How well do first-principles methods describe Li6Gd(BO3)3 (P21/c)?

### Volume
| source | value | notes |
|---|---|---|
| DFT-r2SCAN | 10 Å³/atom | calculated |
| experiment | 10.13 Å³/atom | diffraction |